First-principles data

compound, symmetry, case, functional, result, expt.
monoclinic Cd3Zn2Te4Se, Cm, at 6 gigapascals, r2SCAN meta-GGA, hole effective mass (harmonic mean over directions) 0.244 m_e, -
tetragonal Cu2CdGeSe4, -, -3% isotropic strain within the (100) plane, r²SCAN0, calculated minimum vertical band gap 1.715 eV, "unstrained Cu2CdGeSe4 (tetragonal stannite, I-42m): band gap 1.2 eV (single crystal, 300 K, optical absorption)"